{"formula": "As5 Ga4 In1", "sg": "R3m", "xc": "GFN1-xTB (tight binding)", "remark": "without LO-TO splitting", "top zone-centre optical mode [cm⁻¹]": 256}
{"formula": "Mg5Se4Te", "sg": "R3m", "xc": "PBEsol", "remark": "without LO-TO splitting", "top zone-centre optical mode [cm⁻¹]": 325}
{"formula": "AcHgO6I", "sg": "P312", "case": "+3% biaxial strain in the (10-10) plane, other dimensions held", "xc": "PBEsol", "remark": "without LO-TO splitting", "top zone-centre optical mode [cm⁻¹]": 651}
{"formula": "Pd1 Pt1 Ru1 V1", "sg": "Pmmm", "xc": "PET-MAD-S 1.6 (machine-learned potential)", "remark": "without LO-TO splitting", "top zone-centre optical mode [cm⁻¹]": 234}
{"formula": "TaGe2", "sg": "P6222", "case": "at 10 GPa", "xc": "HSE12s", "remark": "without LO-TO splitting", "top zone-centre optical mode [cm⁻¹]": 279}
{"formula": "As4 Cl1 K1 O6", "sg": "P6/mmm", "xc": "r2SCAN", "remark": "without LO-TO splitting", "top zone-centre optical mode [cm⁻¹]": 824}
{"formula": "orthorhombic Sb2Se3", "sg": "Pnma", "case": "-3% biaxial strain in the (100) plane", "xc": "r²SCAN+D3(BJ)", "remark": "without LO-TO splitting", "top zone-centre optical mode [cm⁻¹]": 232, "expt.": "unstrained Sb2Se3 (orthorhombic Pbnm, Pnma): highest zone-centre phonon 213.3 cm⁻¹ (single crystal, Raman spectroscopy)"}
{"formula": "As1 Ga3 P2", "sg": "I-4m2", "case": "-3% biaxial strain parallel to (001)", "xc": "r2SCAN", "remark": "without LO-TO splitting", "top zone-centre optical mode [cm⁻¹]": 390}
{"formula": "dicopper antimonide", "sg": "Fm-3m", "xc": "PBEsol", "remark": "without LO-TO splitting", "top zone-centre optical mode [cm⁻¹]": 188}
{"formula": "gallium orthoarsenate", "sg": "Cmmm", "xc": "PET-OMAD-S (machine-learned potential)", "remark": "without LO-TO splitting", "top zone-centre optical mode [cm⁻¹]": 789}
{"formula": "Cd2 Hg1 Se4 Zn1", "sg": "Cm", "case": "+1.6% biaxial strain parallel to (001)", "xc": "r2SCAN", "remark": "without LO-TO splitting", "top zone-centre optical mode [cm⁻¹]": 199}
{"formula": "Bi1 F1 Te1", "sg": "P63mc", "case": "+1% biaxial strain parallel to (0001)", "xc": "PBEsol", "remark": "without LO-TO splitting", "top zone-centre optical mode [cm⁻¹]": 206}
{"formula": "Ca4CdTe5", "sg": "I4/mmm", "xc": "PBEsol", "remark": "without LO-TO splitting", "top zone-centre optical mode [cm⁻¹]": 186}
{"formula": "BiGaO3", "sg": "Pcca", "case": "-1.2% uniaxial strain along [001]", "xc": "r2SCAN", "remark": "without LO-TO splitting", "top zone-centre optical mode [cm⁻¹]": 739}
{"formula": "Ir7 Zr1", "sg": "Fm-3m", "xc": "PBEsol", "remark": "without LO-TO splitting", "top zone-centre optical mode [cm⁻¹]": 225}
{"formula": "Heusler VNi2Al", "xc": "r2SCAN", "remark": "without LO-TO splitting", "top zone-centre optical mode [cm⁻¹]": 340}
{"formula": "In4NAs2P", "sg": "R3m", "xc": "PBEsol", "remark": "without LO-TO splitting", "top zone-centre optical mode [cm⁻¹]": 484}
{"formula": "NaLiGeF6", "sg": "P312", "xc": "r2SCAN", "remark": "without LO-TO splitting", "top zone-centre optical mode [cm⁻¹]": 616}
{"formula": "magnesium molybdate", "sg": "P21/c", "xc": "PET-OMat-S (machine-learned potential)", "remark": "doubtful; without LO-TO splitting", "top zone-centre optical mode [cm⁻¹]": 946}
{"formula": "Sc3CoAl3Ge2", "sg": "P-62m", "case": "+1.5% biaxial strain in the (10-10) plane, other dimensions held", "xc": "r2SCAN", "remark": "without LO-TO splitting", "top zone-centre optical mode [cm⁻¹]": 378}
{"formula": "Al4 As1 Bi2 Sb1", "sg": "P2/m", "case": "P = 1 GPa", "xc": "HSE06", "remark": "without LO-TO splitting", "top zone-centre optical mode [cm⁻¹]": 283}
{"formula": "Au3 B1 Ca1", "sg": "P4mm", "xc": "PBEsol", "remark": "without LO-TO splitting", "top zone-centre optical mode [cm⁻¹]": 497}
{"formula": "Al1 Rh4 Ti5", "sg": "P4/mmm", "xc": "MACE-MPA-0 (machine-learned potential)", "remark": "without LO-TO splitting", "top zone-centre optical mode [cm⁻¹]": 321}
{"formula": "VB", "sg": "Pnma", "xc": "PET-OMat-S (machine-learned potential)", "remark": "without LO-TO splitting", "top zone-centre optical mode [cm⁻¹]": 779}